First-principles data

Formula; Space group; System; expt.; Functional; Remark; Result
cubic Si3Ge5; #215; -; -; DFT-PBEsol; -; Θ_D (elastic) 420.3 K
γ-indium monoselenide; #160; 2D sheet, 2-layer stack; InSe (R3m): band gap = 1.39 eV (nanostructure, 7 layers, 300 K, Photoluminescence); PBE0@PBE; -; calculated bandgap energy 2.23 eV
fcc titanium; -; neutral B interstitial defect, 27 atoms per supercell, pure elements as reference; -; PET-OMat-S (machine-learned potential); -; E_form -0.42 eV
beta-tin nitride; -; -; -; DFT-r2SCAN; doubtful; direction-averaged hole mass m_h (harmonic mean) 2.354 m_0
W2MoS6; Cm; sheet, 2 layers; -; HSE06@PBE; doubtful; valence band maximum below the vacuum level 5.46 eV
γ-TeO2; P212121; (001) surface, 13.2 Å film; -; PET-OMat-S (machine-learned potential); -; surface energy σ 0.45 J/m2
4H-tin disulfide; #186; -; -; PBE+D3(BJ); -; cell volume per atom 22.5 A^3/atom
GeHfSiO6; P2; -; -; DFT-PBEsol; -; "volumetric mass density 3.844 g/cc; mean NN distance 1.695 Å; a-axis length 5.327 Å; b 6.098 Å; c lattice constant 5.615 Å; conventional unit cell angle β 117.3 degrees"